Computed values

## strontium molybdenum oxide (Sr₃MoO₆) (space group P2₁/c, #14), (100)-plane biaxial strain: -2%
DFT (r2SCAN) results
remark: doubtful
harmonic mean of the directional hole effective masses: 3.607 m_0

## C₄H₅BrN₂O (space group P-1, #2)
r2SCAN+D3(BJ) results
calculated minimum direct band gap: 4.154 eV

## rock-salt YN (space group Fm-3m, #225)
DFT-LDA results
volume per atom: 14 Å3/atom
experimental value: volume = 14.50 Å³/atom (diffraction)

## Ca2Ga2O5 (space group Ima2), +2.4% uniaxial strain along [010], other dimensions held
WC results
calculated bandgap: 2.0 eV

## Nb-Co-Al compound NbCo₄Al (space group F-43m, #216)
PET-OMat-S (machine-learned potential) results
K0: 205 GPa

## lanthanum platinum palladium boride (La₂Pt₂Pd₄B) (space group I4/mmm, #139), (001)-plane biaxial strain: +1%
DFT (r2SCAN) results
volume per atom: 18 Å3/atom

## LiRb₂AsF₆ (space group Fm-3m, #225), -3.6% axial strain in the [001] direction
r2SCAN+D3(BJ) results
calculated minimum direct band gap: 5.315 eV

## Hg₂Mg₂S₃Se (space group Cmm2, #35)
hybrid DFT (HSE06) results
me*: 0.17 m_0

## niobium phosphide (Nb₃P₂) (space group P4/mbm, #127), fixed Nb₃B₂ cell
DFT (PBEsol) results
D(E) averaged from about 0.2 eV below to about 0.2 eV above EF: 0.530 states/eV per atom

## Ba₂AsTaO₆ (space group Fm-3m, #225)
v2-sregTM results
harmonic mean of the directional hole effective masses: 0.337 m_0
median photon energy hν for optical transitions: 6.260 eV

## ordered Sn₀.₁₂₅Ge₀.₁₂₅Si₀.₇₅ (space group P1, #1)
DFT (PBEsol) results
calculated bandgap: 0.4 eV

## Li₂HPSe₄ (space group P1, #1)
DFT (r2SCAN) results
volumetric mass density: 3.424 g/cc
mean NN distance: 2.102 angstrom
lattice parameter a: 5.750 angstrom
b-axis lattice constant: 5.773 angstrom
cell parameter along the c axis: 6.573 angstrom
average nearest-neighbor distance at the 4-coordinate Li site: 2.606 angstrom

## cesium iron fluoride (CsFeF₆) (space group R-3m, #166)
G0W0+BSE results
binding energy E_bind of the lowest momentum-direct exciton: 3.885 eV
E_opt (first bright exciton): 3.269 eV

## tetragonal VLaO₄ (space group I4₁/amd, #141), +2% axial strain in the [100] direction
SOGGA results
calculated minimum direct band gap: 3.072 eV

## aluminum ruthenium oxide (AlRuO₃) (space group Pm-3m, #221)
WC results
remark: doubtful
D(E) averaged from about 0.2 eV below to about 0.2 eV above EF: 0.743 states/eV per atom

## Ga-Au-Sn compound Ga₂Au₂Sn (space group P3m1, #156)
DFT (r2SCAN) results
lattice parameter a: 4.184 angstrom
cell parameter along the c axis: 7.025 angstrom
volumetric mass density: 10.16 g/cc
mean NN distance: 2.674 angstrom

## lanthanum thallium sulfide (LaTlS₂) (space group R-3m, #166)
DFT (PBEsol) results
remark: without LO-TO splitting
highest Γ-point phonon frequency: 238 cm⁻¹

## C₂HgN₂Se₂ (space group P2₁/c, #14), -3% axial strain in the [010] direction
HSE06+D3 results
calculated minimum direct band gap: 3.348 eV
strain energy per atom: 0.882 meV/atom
uniaxial stress σ (positive in tension): -0.338 GPa

## Co-Ni-Cu compound Co₄NiCu₃ (space group R-3m, #166)
SOGGA results
magnetization M: 0.9 μ_B/atom

## Re₂Nb₂Se₅Te₃ (space group P3m1, #156)
rev-vdW-DF2 results
ΔHf: -0.3 eV atom⁻¹

## ordered CdTe₀.₇₅Se₀.₂₅ (space group P-43m, #215), (001)-plane biaxial strain: +0.8%
DFT (r2SCAN) results
calculated bandgap: 1.0 eV

## C₉H₅N (space group P-1, #2), under 4 GPa pressure
HISS results
calculated bandgap: 4.0 eV

## SiZrTi₂O₈ (space group P422, #89)
DFT (r2SCAN) results
volume per atom: 10 Å3/atom

## BaSbO3 (space group C2/m), +0.75% uniaxial strain along [001]
DFT (r2SCAN) results
volume per atom: 15 Å3/atom